Task: estimate the r2SCAN result for HfB2O5 [P21/c].
Answer: volume 8.5 Å^3/atom

Task: estimate the r²SCAN+rVV10 result for Ba2K3NpSe6 [C2/m, #12].
Answer: volume 33.2 Å^3/atom

Task: estimate the r2SCAN result for beta-SbO2 [C2/c].
Answer: volume 12.9 Å^3/atom
Experiment gives it a volume of 12.66 Å³/atom (diffraction).

Task: estimate the r2SCAN result for ScPtAs [F-43m].
Answer: volume 19.2 Å^3/atom

Q: What does r2SCAN give for Fe3RuIr12 [P4/mmm]?
A: The volume is 13.9 Å^3/atom.

Q: What does r2SCAN give for Ca2CuO6Ta [P2_1/m, #11]?
A: The volume is 11.9 Å^3/atom.

Task: estimate the r2SCAN result for La2Rh3PdGe4 [P-4m2].
Answer: volume 18.8 Å^3/atom

Task: estimate the r²SCAN+U result for Cl6In2KPu [C2, #5].
Answer: volume 34.4 Å^3/atom

Q: What does r2SCAN give for O8Ta2Te [C2/m, #12]?
A: The volume is 14.6 Å^3/atom.

Q: What does r²SCAN+rVV10 give for CdBr2·2H2O [C2/m, #12]?
A: The volume is 15.3 Å^3/atom.

Q: What does r2SCAN give for N8Pa3Th5 [R-3m, #166]?
A: The volume is 16.4 Å^3/atom.

Q: What does r2SCAN give for YPtGe [Imm2]?
A: The volume is 19.4 Å^3/atom.